1. LiMg$_{2}$Tl (space group #225): DFT (PBE) volume 21.4 Å3/atom [experiment: volume 19.97 Å³/atom (diffraction)]
2. CoCu (space group #187), -1.6% biaxial strain in the (11-20) plane: DFT-LDA net magnetization 0.71 Bohr magnetons per atom